BaSrPd<sub>4</sub>Sn<sub>4</sub> (P-1) was studied in GGA-PBEsol, where its average distance from Sr to its 18 nearest neighbors equals 3.641 angstrom.
Mg3NBi (Pm-3m) (at 10 GPa) was studied in PET-OMat-S+D3(BJ) (machine-learned potential), where its average lattice thermal conductivity at 300 K equals 10.63 W/mK and its average lattice thermal conductivity of the isotopically pure crystal at 300 K equals 11.04 W/mK.
Within MACE-MPA-0 (machine-learned potential), CaGe (Cmcm) is found to have a V/N of 24.9 Å³/atom.
Within r²SCAN, InSb-IV (Cmcm) (-1.2% uniaxial strain along [100]) (remark: doubtful: it relaxed to a cell whose proportions differ from the given one's by over 8%) is found to have a density of states within about 0.4 eV of the Fermi energy of 0.371 states/eV per atom, a strain energy E<sub>s</sub> of 1.141 meV per atom and a stress along the uniaxial loading direction (positive for tension) of -1.209 GPa.
rubidium hexachlorozirconate (Rb<sub>2</sub>ZrCl<sub>6</sub>) (R-3) was studied in PET-MAD-S 1.6+D3(BJ) (machine-learned potential) (remark: without LO-TO splitting), where its highest Γ-point phonon frequency equals 335 cm^-1.
MgGa4O7 (C2/c) (at 1.5 GPa) was studied in r²SCAN, where its computed minimum direct energy gap equals 3.413 eV.
Within r²SCAN, In<sub>3</sub>P<sub>2</sub>As (P-3m1) ([0001] axis strained uniaxially by -0.5%) is found to have a mean lateral strain ε<sub>lat</sub> of 0.151 %.
Within GGA-PBEsol, CaNbVO<sub>6</sub> (Cm) is found to have an ω<sub>max</sub>(Γ) of the simulation cell of 890.2 cm^-1.
Within HISS, Ti<sub>4</sub>Zr (I4/m) is found to have a V/N of 18.5 Å³/atom.
Au<sub>3</sub>Pd<sub>2</sub> (Immm) was studied in r²SCAN (remark: without LO-TO splitting), where its highest Γ-point phonon frequency equals 170 cm^-1.
Within GGA-PBEsol, zinc blende aluminum arsenide (F-43m) (+0.75% equibiaxial strain in (110)) (remark: without LO-TO splitting) is found to have a highest Γ-point phonon frequency of 351 cm^-1. When unstrained AlAs (zinc blende, F-43m) is measured, the highest zone-centre phonon is 363 cm⁻¹ (Raman).
Mg<sub>2</sub>Cd<sub>3</sub>S<sub>3</sub>Se<sub>2</sub> (R3m) (-3% equibiaxial strain in (0001)) was studied in r²SCAN, where its computed minimum direct energy gap equals 1.299 eV.
SrIn<sub>2</sub>Se<sub>4</sub> (I422) (lattice parameters set to CaIn<sub>2</sub>Se<sub>4</sub> values) was studied in GGA-PBEsol, where its softest optical mode frequency at q = 0 (negative if unstable) equals 43.23 cm^-1, its average high-frequency dielectric constant equals 7.867, its polarization-averaged long-wavelength refractive index equals 2.805 and its birefringence (n<sub>e</sub> − n<sub>o</sub>) equals 0.464.
Within rev-vdW-DF2, Na2O (P-3m1) is found to have a V/N of 18.4 Å³/atom. In the lab, Na2O (Fm-3m) shows a volume of 14.25 Å³/atom (diffraction).
CuMnAs (P4/nmm) ((001) plane strained biaxially by -3%, remaining dimensions unchanged) was studied in CHGNet 0.3.0 (machine-learned potential) (remark: not the ground state; without LO-TO splitting), where its highest Γ-point phonon frequency equals 239 cm^-1.
silver indium diselenide (AgInSe<sub>2</sub>) (R3m) was studied in r²SCAN (remark: without LO-TO splitting), where its highest Γ-point phonon frequency equals 224 cm^-1. Experimentally, AgInSe2 (I-42d) has a highest zone-centre phonon of 219 cm⁻¹ (single crystal, polarised far-infrared reflectivity at room temperature).
Within HSE06@PBE, alpha-cristobalite SiO2 (P43212) is found to have a computed band gap of 7.41 eV. Experimentally, SiO2 (amorphous, fused silica) has a band gap of 9.0 eV (298 K).
Within PET-MAD-S 1.6 (machine-learned potential), Be<sub>2</sub>CuAlS<sub>4</sub> (I-42m) is found to have a C<sub>44</sub> of 64.89 GPa, a Poisson's ratio (Voigt–Reuss–Hill average) of 0.273, a polycrystalline P-wave velocity of 7.107 km/s, a shear sound speed (polycrystalline) of 3.974 km/s and an elastic Debye temperature θ<sub>D</sub> of 518.6 K.
CuInTe2 (I-42d) was studied in PET-MAD-S 1.6 (machine-learned potential), where its V/N equals 30.3 Å³/atom. Experimentally, CuInTe2 (I-42d) has a volume of 29.33 Å³/atom (diffraction).
In3Ga3AlSb7 (R3m) was studied in r²SCAN (remark: without LO-TO splitting), where its highest Γ-point phonon frequency equals 316 cm^-1.
Within PET-OMat-S+D3(BJ) (machine-learned potential), SrCaSSe (R3m) is found to have a ΔE<sub>f</sub> of -2.20 eV per atom.
Within HSE, InGa<sub>3</sub>Al<sub>2</sub>N<sub>6</sub> (P3m1) is found to have a computed minimum direct energy gap of 2.297 eV.
Within PET-MAD-S 1.6+D3(BJ) (machine-learned potential), PtCl3I (C2/m) (biaxial ε_∥ = +1.2%, (001) plane) (remark: doubtful) is found to have a strain energy E<sub>s</sub> of 1.093 meV per atom and a mean biaxial stress (tension positive) of 0.601 GPa.
Within SevenNet-l3i5 (machine-learned potential), Sc<sub>2</sub>PbSnO<sub>6</sub> (R3) (remark: without LO-TO splitting) is found to have a highest Γ-point phonon frequency of 627 cm^-1.